Calculated properties

When CdS (P63mc) is measured, the volume is 25.12 Å³/atom (diffraction). wurtzite CdS was studied in PBE, where its volume equals 26.2 Å³ per atom.
Within PBE, Y2In2AlN5 [Imm2, No. 44] is found to have a volume of 12.9 Å³ per atom.
ScAl3O6 [P-3m1, No. 164] was studied in SevenNet-l3i5 (machine-learned potential), where its volume equals 10.0 Å³ per atom.
PtCu3 [Pmmm, No. 47] was studied in SevenNet-l3i5 (machine-learned potential), where its volume equals 12.9 Å³ per atom.